Computed values

Task: estimate the PBEsol+SOC result for Sr3Mg4Y (space group P4/mmm).
Answer: mean density of states in a window of roughly ±0.2 eV centred on EF 0.931 states/eV per atom

Q: What does PBEsol give for Ga2InAs2Sb (space group P3m1)?
A: The E_form is -0.16 eV per atom.

Q: What does HSE06 give for ordered Si0.5Ge0.5O2 (space group I-4) (sheared by +1.8% between the [100] and [001] axes) (remark: doubtful: two programs disagree under PBEsol)?
A: The direction-averaged hole mass mh (harmonic mean) is 4.926 m0.

Task: estimate the vdW-DF2 result for Cr2ZrS4 (space group C2/m) (magnetic ordering: ferromagnetic).
Answer: calculated band gap Eg 0.00 eV

Task: estimate the LDA result for Ag4SiGeS6 (space group Cm) (at p = 2 GPa).
Answer: conduction-band effective mass 0.21 m0

Q: What does PET-OMat-S (machine-learned potential) give for Hf5Fe4Ge (space group P4/mmm)?
A: The E_form is -0.31 eV per atom.

Q: What does SOGGA11 give for CeRhIn (space group P-62m) (-0.75% isotropic strain within the (0001) plane)?
A: The mean density of states in a window of roughly ±0.2 eV centred on EF is 1.509 states/eV per atom, the strain energy is 1.209 meV per atom and the ⟨σ∥⟩ (tension positive) is -0.714 GPa.

Task: estimate the LDA result for V2PdCu (space group P4/mmm).
Answer: V/N 12.5 Å3/atom

Task: estimate the r2SCAN result for HfFe2 (space group Fd-3m) (uudd state).
Answer: magnetic moment 0.00 μB per atom
In experiments on HfFe2 (Fd-3m), the net moment is 1.12 μB/atom (at 4.2 K).

Task: estimate the rev-vdW-DF2 result for InAlS2Se (space group Cmc21) (+3% isotropic strain within the (010) plane).
Answer: direction-averaged hole mass mh (harmonic mean) 0.788 m0, strain energy 14.27 meV per atom and ⟨σ∥⟩ (tension positive) 3.183 GPa

Q: What does MACE-MPA-0 (machine-learned potential) give for TiFeCoIn (space group F-43m) (at the lattice parameters of TiFeCoAl)?
A: The bulk modulus B is 269 GPa.

Q: What does PBEsol give for Y4SnTe4 (space group C2/m) (-0.75% isotropic strain within the (100) plane)?
A: The calculated band gap Eg is 0.00 eV.

Task: estimate the HSE06 result for SrY2Te4 (space group P2/m).
Answer: calculated band gap Eg 1.37 eV

Task: estimate the HSE06 result for Bi2FeScO6 (space group P4/mmm) (on the lattice of Bi2FeAlO6) (remark: doubtful).
Answer: calculated band gap Eg 0.74 eV

Q: What does SevenNet-l3i5 (machine-learned potential) give for Nb3AlN2 (space group P63/mmc)?
A: The lowest zone-center optical phonon frequency (negative if imaginary) is 49.76 1/cm.

Q: What does r2SCAN give for Mn3FePd4 (space group P2/m) (-1% isotropic strain within the (001) plane)?
A: The mean density of states in a window of roughly ±0.2 eV centred on EF is 0.463 states/eV per atom, the spin polarization ratio near the Fermi energy is -49.10 % and the largest on-site spin moment is 4.041 μ_B.